First-principles data

HISS predicts that Mg4ZnSe5 [R3m] (+1.5% uniaxial strain along [1-100]) has a theoretical minimum direct band gap of 3.339 eV.
r²SCAN predicts that BaMnGe [P4/nmm] (-1% biaxial strain in the (100) plane) has a density of states N(E) averaged over approximately EF ± 0.2 eV of 0.557 states/eV per atom, a spin polarisation of the electronic states near the Fermi level of 4.17 %, a max. atomic spin moment ms of 4.144 Bohr magnetons, an elastic strain energy of 0.993 meV/atom and a direction-averaged in-plane stress σip (positive for tension) of -0.541 GPa. When unstrained BaMnGe (P4/nmm) is measured, the ordered moment is 3.7 μB (powder, for Mn, neutron diffraction).
r²SCAN gives Al5N2Sb3 [#44] a softest optical mode frequency at q = 0 (negative if unstable) of 65.38 cm-1.
LAK predicts that RuNiCuAl2 [I4mm] (+2.4% uniaxial strain along [110], other dimensions held) has a density of states N(E) averaged over approximately EF ± 0.2 eV of 0.433 states/eV per atom.
B3LYP predicts that Bi4As2Se3 [#164] (-3% uniaxial strain along [1-100]) has a theoretical energy gap of 0.96 eV.
LDA predicts that MgSiF6 [#225] (remark: doubtful) has a hole effective mass (harmonic mean over directions) of 2.671 m0.
GFN1-xTB (tight binding) predicts that Ge2SiC [#115] has a density of states N(E) averaged over approximately EF ± 0.2 eV of 0.095 states/eV per atom.
LDA gives ordered In0.25Al0.75As [#6] a hole effective mass (harmonic mean over directions) of 0.220 m0.
PBEsol predicts that Sc4Sb3Se [Cmmm] has a formation energy of -1.16 eV atom⁻¹.
WC predicts that TaW2S4 [#12] (on the lattice of VW2S4) has a density of states N(E) averaged over approximately EF ± 0.2 eV of 0.560 states/eV per atom.
PBEsol gives Ca2PI [#166] a bulk modulus K of 37 GPa.
HSE06 gives Ca2CrMoO8 [#119] a theoretical energy gap of 4.07 eV.
MS2 predicts that MgAl2Se4 [#121] (remark: doubtful: it includes the strain energy of another functional's geometry) has a formation energy of -1.07 eV atom⁻¹.
PET-OMat-S (machine-learned potential) gives TiAu2Cd [Fm-3m] an atomic volume of 18.1 Å³ per atom.
HSE06 predicts that Ba2Sr2Cd4Si3Ge [#107] (on the lattice of Ba2Sr2Mg4Si3Ge) has a density of states N(E) averaged over approximately EF ± 0.4 eV of 0.124 states/eV per atom.
HSE06 gives MoRu2IrAl2 [#107] a formation energy of -0.72 eV atom⁻¹.
GFN1-xTB (tight binding) predicts that graphite (C) [#194] (+2% uniaxial strain along [1-100]) (remark: without LO-TO splitting) has an ω_max(Γ) of 1486 cm-1. Experiment gives unstrained C (hexagonal graphite, P63/mmc) a highest zone-centre phonon of 1588 cm⁻¹ (298 K, E1u mode, infrared-active, infrared reflectance).
HSE06+D3 gives AlAsGeSe [#156] a crystal density of 4.214 g/cc, an average distance from each atom to its closest neighbor of 2.442 angstrom, a length of lattice vector a of 3.763 angstrom, a unit-cell edge length c of 8.146 angstrom and a mean bond length between the Ge site and its 4 nearest neighbours of 2.450 angstrom.
MACE-MPA-0 (machine-learned potential) gives NiAuTe [#216] (remark: without LO-TO splitting) an ω_max(Γ) of 150 cm-1.
LDA gives ordered Zn0.75Hg0.25Sn2 [#221] (remark: without LO-TO splitting) an ω_max(Γ) of 140 cm-1.
PET-OMat-S (machine-learned potential) gives Hg3CdSe4 [R3m] a formation energy of -0.30 eV atom⁻¹.
HSE06 predicts that Al4PNSb2 [Amm2] has an atomic volume of 21.0 Å³ per atom.
r²SCAN predicts that Mg2Zn4TeSSe4 [#12] has a softest optical mode frequency at q = 0 (negative if unstable) of -91.32 cm-1.
PET-MAD-S 1.6+D3(BJ) (machine-learned potential) predicts that MgCdAt4 [I41/a] has a G_Hill of 4.88 GPa, a VRH Young's modulus of 13.10 GPa, a frequency of the highest optical mode at Γ in the computed cell of 251.8 cm-1, a MgAt2–CdAt2 mixing energy (P42/nmc endmembers as reference) of 0.914 meV/atom and a νH of 0.343.
r²SCAN gives WC-type VN a density of states N(E) averaged over approximately EF ± 0.4 eV of 0.195 states/eV per atom, an isotropically averaged Drude plasma energy of 1.588 eV, a Drude plasma frequency for light polarized in the basal plane of 1.645 eV, a Drude ħω_p (c-axis component) of 1.469 eV, an orientation-averaged ρλ product of 66.11 10⁻¹⁶ Ω m² and a basal-plane ρλ of 61.04 10⁻¹⁶ Ω m². As measured, VN (Fm-3m) has a plasma energy of 6.4 eV (film, 300 nm, spectroscopic ellipsometry).
r²SCAN predicts that LaTi3 [#187] has a formation energy of 0.27 eV atom⁻¹.
r²SCAN gives MnSnAl [#131] (remark: doubtful) a bulk modulus K of 75 GPa.
PBEsol gives InPt2Si2 [#12] a density of states N(E) averaged over approximately EF ± 0.2 eV of 0.244 states/eV per atom, a G_Hill of 56.07 GPa, a VRH Young's modulus of 149.7 GPa, a νH of 0.335, a longitudinal sound speed in the polycrystalline material of 4.531 km/s and a polycrystalline transverse sound velocity of 2.256 km/s.
rVV10 predicts that ZrSSe [#31] has an atomic volume of 25.0 Å³ per atom.
PBEsol gives AuInGeO4 [#82] (on the lattice of AgInGeO4) an average distance from each atom to its closest neighbor of 1.889 angstrom and a mean bond length between the Au site and its 4 nearest neighbours of 2.331 angstrom.
PET-OMAD-S (machine-learned potential) gives YSc2InN4 [Cmmm] an atomic volume of 12.3 Å³ per atom.
PBEsol predicts that BaBiBO4 [C2/m] has an electron effective mass m* of 0.79 m0.